First-principles data

At the r²SCAN level, CaBiO3 (calcium bismuth oxide) (P2_1/c) (remark: has imaginary modes; without LO-TO splitting) shows a highest Γ-point phonon frequency of 573 cm⁻¹.

At the r2SCAN+rVV10 level, Pb3SnTe4 (lead tin telluride) (Pmn2_1) (remark: has imaginary modes; without LO-TO splitting) shows a highest Γ-point phonon frequency of 137 cm⁻¹. As measured, Sn0.25Pb0.75Te (alloy, Fm-3m) has a highest zone-centre phonon of 35.7 cm⁻¹ (film, 300 K, infrared reflectivity).

According to r²SCAN, the Hf-Co-Ga compound HfCoGa (P-62m) (remark: without LO-TO splitting) has a highest Γ-point phonon frequency of 247 cm⁻¹.

At the r²SCAN level, AgScSnS4 (silver scandium tin sulfide) (Imma) (remark: without LO-TO splitting) shows a highest Γ-point phonon frequency of 357 cm⁻¹.

According to r2SCAN+rVV10, cyclopentadienylcesium (Pnma) (remark: without LO-TO splitting) has a highest Γ-point phonon frequency of 3215 cm⁻¹.

At the r²SCAN level, Ba(AsF6)F (P-1) (remark: without LO-TO splitting) shows a highest Γ-point phonon frequency of 705 cm⁻¹.

According to r²SCAN, Ca2Hf3O8 (calcium hafnium oxide) (C2/m) (remark: without LO-TO splitting) has a highest Γ-point phonon frequency of 660 cm⁻¹.

At the r²SCAN level, Sn5O(PO4)6 (R-3) (remark: without LO-TO splitting) shows a highest Γ-point phonon frequency of 1248 cm⁻¹.